Simulation summary

CdZn4S5 (cadmium zinc sulfide) in No. 8 by WC -> theoretical largest eigenvalue gap in the neighborhood of the Fermi level 1.603 eV, theoretical energy gap between occupied and unoccupied states 1.603 eV [experiment: CdZn4S5 (alloy, F-43m): band gap = 3.25 eV (film, 190 nm, optical absorption)]
La-Pd-Pt-Ga compound La2Pd2Pt4Ga in No. 5 by MACE-MPA-0 (machine-learned potential) -> isotropic shear modulus μ (Hill approximation) 40.60 GPa, modulus of elasticity (Hill average) 109.8 GPa, highest Γ-point phonon frequency of the simulation cell 243.0 cm^-1, mixing energy relative to La2Pt6Ga and La2Pd6Ga in the C2/m structure -10.72 meV/atom, Poisson's ratio (Voigt–Reuss–Hill average) 0.352, longitudinal acoustic velocity (polycrystalline average) 3.757 km/s
K2NaCoN6O12 in No. 202 by GW (G₀W₀@r2SCAN) -> theoretical largest eigenvalue gap in the neighborhood of the Fermi level 4.813 eV, theoretical energy gap between occupied and unoccupied states 4.813 eV
HP2-SiS2, point defect C_S (site 3 of 6), 1 in 24 by r2SCAN meta-GGA -> total spin magnetic moment of the cell 2 μB, largest single-site spin moment (m_max) 1.025 μB
Mg5Pd6Sn in P2/m, (001) surface, 19.9 Å film by HSE03 -> theoretical E_gap 0.00 eV
Fe14AlSi (iron aluminum silicide) in No. 123, point defect Cr_Fe (site 3 of 5), 1 in 28 by r2SCAN meta-GGA (remark: doubtful) -> average DOS within approximately ±0.4 eV of the Fermi level 0.617 states/eV per atom, spin polarization P close to the Fermi level -42.12 %, total spin magnetic moment of the cell 66.3 μB, largest single-site spin moment (m_max) 2.848 μB
Sr-Ag-In-Bi compound Sr2Ag3InBi4 in No. 21 by vdW-DF-cx -> average DOS within approximately ±0.4 eV of the Fermi level 0.303 states/eV per atom
ZrPdGe (zirconium palladium germanide) in No. 62, point defect Ti_Zr, 6.25% Ti by HSE06 hybrid DFT -> theoretical energy gap between occupied and unoccupied states 0.000 eV
Hf-Ga-Al compound Hf2GaAl3 in No. 166, point defect Mn_Hf, 1 in 8 by HSE12 -> average DOS within approximately ±0.4 eV of the Fermi level 0.235 states/eV per atom, spin polarization P close to the Fermi level 12.40 %, total spin magnetic moment of the cell 2.971 μB, largest single-site spin moment (m_max) 4.315 μB
Rb3PtH5 (rubidium platinum hydride) in No. 127, point defect Va_H[0] (6-fold site), 36-atom cell, from the pure elements by DFT (PBEsol) -> formation energy 0.94 eV
HgI2Cl in No. 1, point defect Se_I (site 3 of 4), 1 in 16 by HISS (remark: doubtful) -> theoretical largest eigenvalue gap in the neighborhood of the Fermi level 1.838 eV
Sc8Si3Te4Se in No. 166, point defect Si_i[0], 32-atom cell by BEEF-vdW -> average DOS within approximately ±0.4 eV of the Fermi level 0.439 states/eV per atom
Au2PdSn in I-4m2, Cd substituting for Pd, 1 in 8 by r2SCAN meta-GGA -> substitution energy 0.34 eV
Ti-Mo-Ga compound TiMoGa in No. 107, point defect Zn_Ga, 1 in 9 by r2SCAN meta-GGA -> substitution energy 0.92 eV
KBa3Ru2O9 (potassium barium ruthenium oxide) in No. 164 by r2SCAN meta-GGA (remark: not the ground state) -> average DOS within approximately ±0.4 eV of the Fermi level 0.353 states/eV per atom, spin polarization P close to the Fermi level 98.61 %, largest single-site spin moment (m_max) 1.345 μB
stannite Cu2MnSnSe4 in I-42m, Sb substituting for Sn, 1 in 4 by PBEsol+DMFT -> largest local d moment surviving at long times in the paramagnet 4.456 μB, maximum equal-time d-shell moment 4.502 μB
YPd5Ga in P4/mmm by optPBE-vdW -> average DOS within approximately ±0.4 eV of the Fermi level 0.424 states/eV per atom
NbMoGe4 (niobium molybdenum germanide) in No. 12, (100)-oriented surface, 12.5 Å film by r2SCAN meta-GGA -> surface energy γ 1.36 J/m^2
GeO2 in No. 46, point defect Cu_i[0], 36-atom cell, Ge-rich by HSE06 hybrid DFT (remark: doubtful: it includes the strain energy of another functional's geometry) -> formation energy 2.68 eV
Hf-Zr-Nb-Sn compound HfZrNb2Sn2 in No. 107, point defect Sb_Sn (next to 4 Hf, 4 Nb and 1 Zr), 1 in 10 by r2SCAN meta-GGA -> substitution energy -0.58 eV
Ta-W-Pt compound Ta2WPt in No. 40 by BEEF-vdW -> ΔHf -0.24 eV atom⁻¹
SrGe2O5 in No. 2, point defect Va_Ge[0] (site 3 of 3), 48-atom cell by HSE06 hybrid DFT -> theoretical energy gap between occupied and unoccupied states 2.334 eV, total spin magnetic moment of the cell 2 μB, largest single-site spin moment (m_max) 0.741 μB
Co-Fe-Pt-Ni compound CoFePtNi in No. 10 by DFT (PBEsol) -> volume per atom 12.0 A^3/atom
RbMgAuTe2 in C2/m, neutral Mg vacancy, 30-atom cell by DFT-LDA -> theoretical energy gap between occupied and unoccupied states 0.813 eV